First-principles data

Ga1 S1 in R-3m / rVV10 (remark: without LO-TO splitting) / ω_max(Γ) 343 cm^-1 [measured: Ga1 S1 (3R rhombohedral R-3m): highest zone-centre phonon 362 cm⁻¹ (film, Raman)]
Ag1 Ga4 In1 S4 Se4 in P-42m / HSE06 hybrid DFT (remark: without LO-TO splitting) / ω_max(Γ) 356 cm^-1